First-principles data

RPBE gives a neutral missing Sn atom (v<sub>Sn</sub>) (site 1 of 5) in Sn<sub>5</sub>SiGe<sub>6</sub> (space group P3m1, trigonal) (36 atoms per supercell, pure elements as reference) (remark: doubtful: it includes the strain energy of another functional's geometry) a defect formation energy of 0.98 eV.

PBE+D3(BJ) predicts that Cd substituting for In in InGa3S4 (space group P3m1) (1 in 4) has a lattice constant a of 3.673 Å, a lattice constant c of 15.26 Å, a mean distance from the doped site to its 4 nearest neighbours of 2.521 Å and a change in volume per atom of -1.210 %.

HSE gives the (100) surface of YAgTe2 (space group P-421m) (10.4 Å film) an ionization potential of 5.63 eV.

r²SCAN gives a neutral K-on-In antisite (K<sub>In</sub>) in KInTe<sub>2</sub> (space group I4/mcm, tetragonal) (32 atoms per supercell) a mean outward shift of the defect site's first shell of neighbours of 0.452 Å and a largest shift of a host atom of 0.487 Å.

PW91 gives the (001) surface of WGeSi (space group Cmcm) (11.5 Å film) a work function of 4.48 eV.

GGA-PBEsol predicts that Ta2O5 (space group Cmmm) has a volume of 13.7 Å³ per atom. When Ta2O5 (Pmmm) is measured, the volume is 12.73 Å³/atom (diffraction).

r²SCAN gives neutral interstitial H (H<sub>i</sub>) in niobium monoxide (space group Pm-3m, cubic) (24 atoms per supercell) a density of states within about 0.4 eV of the Fermi level of 0.338 states/eV per atom.

revPBE predicts that a neutral missing O atom (v<sub>O</sub>) (next to 1 Nb and 1 Ta) in TaNbO<sub>5</sub> (space group Pmc2<sub>1</sub>, orthorhombic) (28 atoms per supercell, pure elements as reference) (remark: doubtful: it includes the strain energy of another functional's geometry) has a defect formation energy of 5.14 eV.

HSEsol gives a free-standing 2D crystal of GeSb<sub>2</sub>S<sub>2</sub>Te<sub>2</sub> (space group R3m, rhombohedral) (1L) (remark: doubtful: the step to a band edge, which was taken from another method's bands, may not hold here) a calculated band gap of 0.32 eV.

PBEsol+D3 predicts that the (110) surface of 3C-SiC (space group F-43m) (9.3 Å film, hydrogen-capped) has an ionization potential of 5.05 eV.

GGA-PBE predicts that an I atom occupying a Se lattice site (I<sub>Se</sub>) (site 1 of 3) in Rb<sub>2</sub>GeSe<sub>3</sub> (space group C2/m, monoclinic) (5.56% I-doped) (remark: doubtful) has a net spin moment of the cell of 1 μB.

GGA-PBEsol predicts that neutral interstitial O (O<sub>i</sub>) in CuMnSb (space group I-4m2, tetragonal) (24 atoms per supercell) has a density of states within about 0.4 eV of the Fermi level of 0.434 states/eV per atom, a net spin moment of the cell of 0.085 μB and a largest spin moment on one atom of 3.685 μB.

MACE-MPA-0 (machine-learned potential) predicts that the (1 0 0) surface plane of CoCu<sub>4</sub> (space group C2/m, monoclinic) (7.3 Å thick film) has a surface energy of 1.64 J/m².

rSCAN gives a free-standing 2D crystal of ordered Sn<sub>0.5</sub>Ge<sub>0.5</sub>Bi<sub>2</sub>Te<sub>4</sub> (space group Cm, monoclinic) (thickness of 2 layers) (remark: doubtful) an electron affinity of 5.27 eV.

PET-OMat-S (machine-learned potential) predicts that HfZrTi3MoN6 (space group Cm) has a volume of 10.5 Å³ per atom.

GGA-PBEsol gives a neutral missing Ge atom (v<sub>Ge</sub>) in ordered Ge<sub>0.5</sub>SiSn<sub>0.5</sub>C (space group Cm, monoclinic) (36 atoms per supercell) a density of states within about 0.4 eV of the Fermi level of 0.123 states/eV per atom.

r2SCAN+D3(BJ) gives a Hg atom occupying a Ga lattice site (Hg<sub>Ga</sub>) (site 2 of 4) in ordered GaTe<sub>0.25</sub>Se<sub>0.5</sub>S<sub>0.25</sub> (space group P3m1, trigonal) (1 in every 16 substituted) (remark: doubtful: the moment doesn't fit the electron count, so bands are partly filled on this k-mesh) a calculated widest gap near the Fermi level of 0.856 eV and a calculated gap between filled and empty levels of 0.000 eV.

PBE0 gives the (11-20) surface plane of ordered In<sub>0.25</sub>Ga<sub>0.75</sub>Sb (space group R3m, rhombohedral) (11.2 Å thick film) a calculated band gap of 1.61 eV. When bulk In0.25Ga0.75Sb (alloy, F-43m) is measured, the band gap is 0.5 eV (polycrystal, 300 K, electrical and optical).

GGA-PBE gives a sheet of HfSeTe (under +2.4% of biaxial strain in its plane) an electron affinity of 4.98 eV.

GGA-PBE gives an O atom occupying a N lattice site (O<sub>N</sub>) (next to 3 Mo and 3 W) in W<sub>2</sub>MoN<sub>3</sub> (space group Pmn2<sub>1</sub>, orthorhombic) (8.33% O-doped) a lattice constant a of 2.871 Å, a lattice constant b of 8.726 Å, a lattice constant c of 4.995 Å, a mean distance from the doped site to its 6 nearest neighbours of 2.317 Å and a change in volume per atom of 1.534 %.

GGA-PBE gives MgCdZnO<sub>3</sub> (space group P3m1, trigonal) a lattice constant a of 3.138 Å, a lattice constant c of 7.793 Å, a density of 6.251 g/cm³, a mean distance to the nearest neighbour of 2.192 Å and a shortest distance between two atoms of 2.150 Å.

GGA-PBEsol gives Cd substituting for Ga (site 1 of 2) in In2Ga2P3As (space group Pm) (12.5% Cd) a lattice constant a of 6.681 Å, a lattice constant b of 3.996 Å, a lattice constant c of 7.038 Å, a mean distance from the doped site to its 4 nearest neighbours of 2.540 Å and a change in volume per atom of 1.086 %.

PET-MAD-S 1.6 (machine-learned potential) gives Y<sub>3</sub>Ga<sub>2</sub>InN<sub>6</sub> (space group Cm, monoclinic) a highest zone-centre vibration of the computed cell of 637.1 cm⁻¹.

MACE-MPA-0 (machine-learned potential) predicts that a vanadium atom occupying a Ti lattice site (site 2 of 2) in ordered Hf<sub>0.5</sub>Ti<sub>0.5</sub>N (space group P2/m, monoclinic) (1 in every 6 substituted) has a substitution energy of 1.43 eV.

MACE-MPA-0+D3(BJ) (machine-learned potential) predicts that a free-standing 2D crystal of W<sub>2</sub>MoS<sub>4</sub>Se<sub>2</sub> (space group Cm, monoclinic) (thickness of 2 layers) has a cleavage energy of 0.52 J/m².

WC predicts that ordered Nb<sub>3</sub>Al<sub>0.5</sub>Ga<sub>0.5</sub> (space group Pm-3, cubic) (remark: doubtful: it includes the strain energy of another functional's geometry) has an energy of mixing from Nb3Ga and Nb3Al in the Pm-3n structure of -3.133 meV/atom.

r2SCAN+rVV10 gives HfZrCoNi3Si4 (space group P2) a net moment of 0.14 μB per atom.

GGA-PBEsol predicts that the (100) surface of Pt2GeSi (space group Pmn21) (7.3 Å film) has a work function of 4.81 eV.

GGA-PBE gives TiTaSi<sub>2</sub> (space group Immm, orthorhombic) a density of states within about 0.2 eV of the Fermi level of 0.479 states/eV per atom and a mean Fermi velocity of 5.422 10⁵ m/s.

LDA gives the (0001) surface plane of ilmenite cadmium metastannate (4.9 Å thick film) a mean distance to the nearest neighbour of 2.062 Å, a distance between the film's outermost nuclei of 3.114 Å and a shortest distance between two atoms of 2.057 Å.

GGA-PBE gives the (1 1 0) surface plane of MoGeSi (space group I4mm, tetragonal) (7.0 Å thick film) a density of states within about 0.2 eV of the Fermi level of 0.742 states/eV per atom.

PW91 gives the (1 0 0) surface plane of K<sub>4</sub>IrO<sub>4</sub> (space group I4/m, tetragonal) (15.6 Å thick film) a largest spin moment on one atom of 1.570 μB.